Experimentally, unstrained MnAu (CsCl type, tetragonally distorted at room temperature, P4/mmm) has an ordered moment of 4.6 μB (for Mn, extrapolated to 0 K). MnAu in Pm-3m (+0.5% uniaxial strain along [001]) was studied in GGA-PBE, where its DOS within ~0.4 eV of E_F equals 0.582 states/eV per atom, its maximum site-projected spin moment equals 3.926 Bohr magnetons, its energy relative to the unstrained structure equals 0.005 meV/atom and its σ (uniaxial, tension positive) equals 0.201 GPa.
Within GGA-PBEsol, SrNb2O6 (strontium metaniobate) in P4/mmm (+1.5% biaxial strain in the (001) plane) (remark: doubtful) is found to have a hole effective mass (harmonic mean over directions) of 1.456 m0.
Fe3Pt2Ni3 in P4mm was studied in rSCAN, where its DOS within ~0.2 eV of E_F equals 0.646 states/eV per atom, its spin polarisation of the electronic states near the Fermi level equals -54.88 % and its maximum site-projected spin moment equals 3.138 Bohr magnetons.
InGa5N6 in P3m1 was studied in DFT-LDA, where its ΔH_f equals -0.7 eV atom⁻¹.
Within r²SCAN, a sheet of Al3Se2S is found to have a valence band maximum below the vacuum level of 6.2 eV.
A 2D form of Cr4S3OBr4 (+0.5% biaxial strain in its plane) was studied in PBE+U (remark: doubtful), where its electron affinity equals 5.3 eV.
HfZrO4 in Pmmn (at 8 GPa) was studied in PBE0@PBE, where its theoretical direct band gap equals 7.024 eV.
When NaI (Fm-3m) is measured, the volume is 33.90 Å³/atom (diffraction). NaCl-type sodium iodide was studied in AM05, where its average volume per atom equals 34 A^3/atom.
Within GGA-PBE, Pb4MgSe3Te2 in R3m is found to have a minimum optical phonon frequency ω_min at the Γ point (imaginary modes negative) of 29.71 cm-1.
Within PBE+D3(BJ), HfPtS4 in P2/m (-0.8% biaxial strain in the (001) plane) is found to have an a-axis length of 5.590 angstrom, a length of lattice vector b of 3.567 angstrom, a cell parameter along the c axis of 5.904 angstrom, a mass density of 7.084 g/cc, an average nearest-neighbor distance of 2.442 angstrom and a shortest bond length from S to its first coordination sphere of 2.413 angstrom.
In the lab, GeS (Pnma) shows a smallest direct gap of 1.59 eV (single crystal, 295 K, photoreflectance). Within DFT-LDA, GeS (germanium monosulfide) in R3m is found to have a theoretical direct band gap of 0.260 eV.
AlIn2GaO6 in R3 was studied in SevenNet-l3i5 (machine-learned potential), where its minimum optical phonon frequency ω_min at the Γ point (imaginary modes negative) equals 136.6 cm-1.
Within rev-vdW-DF2, SnHfO3 in R-3 is found to have a theoretical band gap E_g of 2.3 eV.
Measurements on Au2Na (Fd-3m) find a = 7.814 Å (MgCu2 type). cubic Laves phase Au2Na was studied in GGA-PBE, where its mass density equals 11.10 g/cc, its average nearest-neighbor distance equals 2.966 angstrom, its a-axis length equals 7.932 angstrom and its ⟨d_NN⟩ (Na site, 16-fold coordination) equals 3.325 angstrom.
As measured, unstrained Si3N4 (cubic spinel, Fd-3m) has a band gap of 4.8 eV (powder, soft X-ray absorption and emission spectroscopy). willemite-II Si3N4 in I-43d (-3% biaxial strain in the (111) plane) was studied in PBE0@PBE, where its theoretical direct band gap equals 6.259 eV.
Within r²SCAN, CaZrCo10 in P6/mmm (remark: doubtful: it includes the strain energy of another functional's geometry) is found to have a ΔH_f of 0.0 eV atom⁻¹.
Mg2PbSe2S in Cmc21 was studied in HSE06@PBE, where its theoretical direct band gap equals 3.090 eV.
Within GGA-PBE, Ni2Cu3 in C2/m (+0.75% biaxial strain in the (100) plane) is found to have an average volume per atom of 11 A^3/atom.
YGaN2 in P3m1 was studied in GGA-PBEsol, where its θ_D from the mean sound velocity equals 370.8 K.
Within GGA-PBEsol, ordered SrHf0.5Ti0.5O3 in Amm2 (-2.4% biaxial strain in the (010) plane, other dimensions held) is found to have an electron effective mass m* of 1.18 m0.
Within GGA-PBE, MoRu11 in R32 is found to have a DOS within ~0.4 eV of E_F of 0.907 states/eV per atom.
Within GGA-PBEsol, Ti6Co3Al7 in Pmm2 (at 10 GPa) is found to have a DOS within ~0.4 eV of E_F of 0.866 states/eV per atom and a maximum site-projected spin moment of 0.002 Bohr magnetons.
As measured, AlN (F-43m) has a smallest direct gap of 5.93 eV (film, spectroscopic ellipsometry). Within r²SCAN+D3(BJ), AlN (aluminum nitride) in F-43m is found to have a theoretical direct band gap of 4.973 eV.
Within r²SCAN, SnCdS2 in P4/mmm (+3% uniaxial strain along [100]) (remark: without LO-TO splitting) is found to have a maximum zone-center phonon frequency (no LO-TO splitting) of 194 cm-1.
In experiments on Cu (Fm-3m) at ambient pressure, the volume is 11.83 Å³/atom (diffraction). Cu (copper) (at 9 GPa) was studied in DFT-LDA, where its average volume per atom equals 11 A^3/atom.
Within GGA-PBEsol, ScAl5N6 in R3 is found to have a minimum optical phonon frequency ω_min at the Γ point (imaginary modes negative) of 181.9 cm-1, a mean high-frequency relative permittivity of 5.036, a mean long-wavelength refractive index of 2.244 and a birefringence n_∥ − n_⊥ relative to the optic axis of 0.064.
RbAu3Se2 in P-3m1 was studied in GGA-PBE, where its Voigt–Reuss–Hill shear modulus equals 3.31 GPa, its Young's modulus (Voigt–Reuss–Hill average) equals 8.80 GPa, its elastic modulus C11 equals 14.19 GPa, its elastic modulus C12 equals 8.03 GPa and its elastic modulus C13 equals 6.64 GPa.
ordered W0.5Mo0.5Te2 in P-6m2 was studied in LDA (VWN) (remark: doubtful), where its hole effective mass (harmonic mean over directions) equals 0.544 m0.
Within GGA-PBEsol, CsSrCl3 in Cmcm (-0.75% biaxial strain in the (100) plane) is found to have an average volume per atom of 33 A^3/atom.
Within GGA-PBEsol, HfTaMoSi6 in P2 is found to have a mass density of 7.961 g/cc, an average nearest-neighbor distance of 2.557 angstrom, an a-axis length of 4.757 angstrom, a length of lattice vector b of 6.575 angstrom, a cell parameter along the c axis of 4.781 angstrom and a β angle of the conventional unit cell of 119.5 degrees.
Within PBE+U, NbV2O6 in P-3m1 is found to have a net spin moment of 0.3 Bohr magnetons per atom.
Within GGA-PBEsol, MoSiC2 in P63mc is found to have an a-axis length of 3.091 angstrom, a cell parameter along the c axis of 11.11 angstrom, a mass density of 5.346 g/cc, an average nearest-neighbor distance of 1.925 angstrom, a shortest bond length from Si to its first coordination sphere of 1.873 angstrom and a largest Si–ligand distance in the first coordination shell of 1.941 angstrom.